Ti4Co7Ge6 [Im-3m, no. 229], Ti(Co)^× (6-fold site), 34-atom cell, from the pure elements; PBEsol (remark: doubtful: it includes the strain energy of another functional's geometry); energy of formation 1.69 eV
Pb3Sn2SeSTe3 [C2, no. 5]; MACE-MPA-0 (machine-learned potential); formation energy per atom -0.41 eV atom⁻¹
AgNiIn [I4mm], (100) surface, 6.3 Å film; PET-OMat-S (machine-learned potential); γ_surf 0.88 J/m²
AlCu (100) [C2/m, no. 12], 7.6 Å film; r2SCAN+D3(BJ); E_vac − EF 4.60 eV
TiVMnFe (110) [P4mm, no. 99], 4.1 Å film; PBE (remark: doubtful: it includes the strain energy of another functional's geometry); γ_surf 2.63 J/m²
ordered In0.5Ga0.5S [P-3m1, no. 164], two-dimensional crystal, 1 layer; r2SCAN+rVV10 (remark: doubtful); E_vac − E_CBM 3.96 eV
CdI2, S(I) in a sheet, under +1% of biaxial strain in its plane, 12.5% S; r2SCAN (remark: doubtful); VBM depth below vacuum 6.53 eV
LiSi2N3 (110) [Cmc21, no. 36], 9.2 Å film; PBE; VBM depth below vacuum 5.51 eV
NiTiCl6 [R3], sheet, 2 layers; LDA; E_vac − E_CBM 5.98 eV
ordered Ge0.2Si0.8C [I-4m2, no. 119], Ga(Ge), 1 in 5; PBE (remark: doubtful); net spin magnetization integrated over the cell 0.418 μ_B; maximum site-projected spin moment 0.016 μ_B
ordered Ga0.25Al0.75P0.75As0.25 (11-20) [R3m, no. 160], 5.8 Å film; LDA; mean nearest-neighbour distance 2.340 Å; extent of the slab's atomic coordinates along the surface normal 4.486 Å; shortest interatomic distance 2.301 Å
WO3 [Pm-3m], neutral H interstitial, 32-atom cell, W-rich; PBE; energy of formation 2.47 eV
delta-GaSe [P63mc], sheet, 1 layer; HSE06@PBE; E_vac − E_CBM 3.48 eV; vs expt.: GaSe (phase not stated): electron affinity = 3.35 eV
Ir2PdNiSi4 [Pm]; SevenNet-l3i5 (machine-learned potential); V/N 14.2 Å³/atom
SiGe [R-3m], (11-20) surface, 3.9 Å film, hydrogen-capped; PET-OMat-S (machine-learned potential); surface formation energy with respect to the bulk and H2 molecules 0.138 J/m²
LiBi [P4/mmm], (110) surface, 7.1 Å film; PBEsol; mean nearest-neighbour distance 3.129 Å; extent of the slab's atomic coordinates along the surface normal 4.711 Å; shortest interatomic distance 3.121 Å
L12 FePd3; r2SCAN; near-Fermi-level density of states (DOS, window half-width ≈ 0.4 eV) 0.753 states/eV per atom; spin polarization near the Fermi level -45.61 %; maximum site-projected spin moment 3.505 μ_B; vs expt.: ordered moment = 2.7 μB (Cu3Au type, for Fe)
pyrite-type PtP2 [Pa-3, no. 205]; PBEsol; a-axis lattice constant 5.693 Å; calculated density 9.252 g/cm³; mean nearest-neighbour distance 2.254 Å; average distance between P and its 4 nearest neighbours 2.338 Å; vs expt.: a = 5.696 Å (diffraction), density = 9.01 g/cm³
InGa3Te2SeS [Cm]; rev-vdW-DF2; formation energy per atom -0.39 eV atom⁻¹
milotaite (PdSbSe), (001) slab, 6.3 Å film; PBEsol; mean nearest-neighbour distance 2.564 Å; extent of the slab's atomic coordinates along the surface normal 4.694 Å; shortest interatomic distance 2.542 Å
NbMoN2 [Pmm2, no. 25]; PBE; near-Fermi-level density of states (DOS, window half-width ≈ 0.4 eV) 0.406 states/eV per atom; shear modulus (VRH average) 190.5 GPa; aggregate Young's modulus Y (VRH) 479.2 GPa; Poisson's ratio (Voigt–Reuss–Hill average) 0.258
Co2B [I4/mcm], (101) surface, 6.4 Å film; optB88-vdW; E_vac − EF 4.73 eV
ordered MoSe1.5Te0.5, two-dimensional crystal; r2SCAN; mean nearest-neighbour distance 2.561 Å; vertical distance between the top and bottom atoms 3.824 Å; a-axis lattice constant 3.378 Å; b 11.67 Å; average distance between Se and its 3 nearest neighbours 2.536 Å
delta3-MoN, B(i)^×, 32-atom cell; PBE; near-Fermi-level density of states (DOS, window half-width ≈ 0.4 eV) 0.424 states/eV per atom
ordered Ca3Si0.5Ge0.5O [Imm2, no. 44]; HSEsol (remark: doubtful: it includes the strain energy of another functional's geometry); mixing energy relative to Ca3SiO and Ca3GeO in the Imma structure -0.231 meV/atom
Pt4Au [C2/m]; PBE; a-axis lattice constant 4.877 Å; b 2.815 Å; cell length c 11.79 Å; calculated density 20.24 g/cm³; mean nearest-neighbour distance 2.809 Å; average distance between Au and its 12 nearest neighbours 2.858 Å
HfTa2Ge2Si4 (001) [C222, no. 21], 13.4 Å film; PBEsol; γ_surf 2.68 J/m²
ordered Sn0.25Si0.75 (11-20) [P3m1, no. 156], 4.0 Å film, hydrogen-capped; PBEsol; VBM depth below vacuum 5.50 eV
SnSiGe2 [R3m], (11-20) surface, 6.3 Å film, hydrogen-capped; PBE; VBM depth below vacuum 4.74 eV
Y2Al3As2, film with its surfaces parallel to the (001) planes, about 14 Å thick (on the ordered crystal's own axes), with Bi for the outermost As; PBEsol; E_vac − EF 3.86 eV
CoPtNiAl3 [Amm2, no. 38]; PBEsol; near-Fermi-level density of states (DOS, window half-width ≈ 0.2 eV) 0.537 states/eV per atom; spin polarization near the Fermi level -14.86 %; maximum site-projected spin moment 0.568 μ_B
MnP-type ZrTe [Pnma], (001) surface, 10.5 Å film; PBEsol; near-Fermi-level density of states (DOS, window half-width ≈ 0.2 eV) 0.924 states/eV per atom